compound; space group; case; theory; remark; result; experiment
Cr2Fe; Fmmm, No. 69; -; DFT (PBEsol); -; min. optical phonon freq. at Γ (imag. as negative) 143.1 1/cm; -
Ag8Au; I4/mmm, No. 139; (100) surface plane, film thickness 4.3 Å; r2SCAN meta-GGA; -; work function Φ 4.16 eV; -
HgZn3Se2Te2; R3m; -; HSE12s; doubtful; calculated width of the largest electronic gap close to EF 0.565 eV; -
Ba2CuIrO6; I4/m, No. 87; Sr_Ba, 1 in every 6 substituted; DFT (PBEsol); "not the ground state; doubtful: two programs disagree under PBEsol"; "mean density of states in a window of roughly ±0.4 eV centred on EF 0.552 states/eV per atom; spin polarization P close to the Fermi level 20.92 %; net spin magnetic moment per cell 7.147 μB; highest spin magnetic moment among all atomic sites 1.040 μB"; -
AlAs3In4Sb2; Cm, No. 8; (010) surface plane, film thickness 8.7 Å; HSE06 hybrid DFT; -; ionisation energy 5.23 eV; -
FeNi5; P4/mmm, No. 123; -; WC; -; net spin moment 0.93 μ_B/atom; -
AgGa3Ge4Sr2; P-4m2, No. 115; Ga_i⁰, supercell size: 30 atoms; BEEF-vdW; -; mean density of states in a window of roughly ±0.4 eV centred on EF 0.307 states/eV per atom; -
Cl2Cu4La5O4P4; I4/mmm, No. 139; Cl_Cu⁰, supercell size: 38 atoms; r2SCAN meta-GGA; doubtful: the cell, or its vacuum, may be too small for this result; mean density of states in a window of roughly ±0.4 eV centred on EF 0.165 states/eV per atom; -
PbSnSe2; P4/nmm; (001) surface, 12.1 Å film; mBEEF; -; ionisation energy 4.04 eV; -
hcp Sn; P63/mmc; (0001) surface, 21.3 Å film; DFT (PBEsol); -; surface energy γ 0.48 J/m²; Sn (phase not stated): mean surface energy = 0.68 J/m² (at melting point)
huanzalaite (MgO4W); -; Mo_Mg, 1 in every 4 substituted; r2SCAN+rVV10; doubtful: differences from other cells or methods may come from unequal k-meshes, smearings or other settings; highest spin magnetic moment among all atomic sites 1.864 μB; -
CoIr2Zr; C2/m, No. 12; -; PET-OMat-S (machine-learned potential); -; "modulus of rigidity (Hill average) 133.8 GPa; Hill-averaged Young's modulus 337.4 GPa; elastic stiffness coefficient c11 364.2 GPa; elastic stiffness coefficient c12 162.2 GPa; elastic stiffness coefficient c13 177.4 GPa; elastic stiffness coefficient c33 354.9 GPa"; -
CoI4Rb2; P2_1/m, No. 11; V_I⁰ (site 1 of 3), supercell size: 28 atoms; LDA+U; -; "net spin magnetic moment per cell 11 μB; highest spin magnetic moment among all atomic sites 2.455 μB"; -
MgNi3; P6_3/mmc, No. 194; (0001) surface plane, film thickness 4.1 Å; SOGGA; doubtful; net spin moment 0.38 μ_B/atom; -
ordered ScP0.5As0.5; R-3m, No. 166; (11-20) surface plane, film thickness 3.8 Å; DFT (PBEsol); -; ionisation energy 4.64 eV; -
Pt5S2Se2; Pc, No. 7; -; MS-PBEl; -; mean density of states in a window of roughly ±0.4 eV centred on EF 0.304 states/eV per atom; -
zircon-type HoO4V; -; (110) surface plane, film thickness 5.0 Å; HSE06 hybrid DFT; -; calculated electronic band gap 4.71 eV; bulk HoO4V (I41/amd): band gap = 3.79 eV (optical absorption)
S5TeZn6; P31m, No. 157; -; DFT-LDA; -; conduction-band effective mass 0.16 m_0; -
Ba2SrIn2AsP3; Cm; -; HSE06 hybrid DFT; -; atomic volume 28.7 Å^3/atom; -
Ag3Cu; P4/mmm, No. 123; (110) surface plane, film thickness 6.0 Å; WC; -; calculated electronic band gap 0.00 eV; -
GeSc2; P4/nmm, No. 129; (001) surface plane, film thickness 14.8 Å; vdW-DF3-opt2; -; work function Φ 3.40 eV; -
FeIr2Pd; R-3m, No. 166; -; DFT (PBEsol); -; bulk elastic modulus 283 GPa; -
B4MnTa; P6/mmm, No. 191; B_Mn⁰, supercell size: 48 atoms; HSE06 hybrid DFT; -; "mean density of states in a window of roughly ±0.4 eV centred on EF 0.194 states/eV per atom; spin polarization P close to the Fermi level 1.53 %; highest spin magnetic moment among all atomic sites 3.614 μB"; -
InSbSe2; R-3m; (10-10) surface, 9.6 Å film; HSE12s; -; calculated smallest direct gap 0.429 eV; -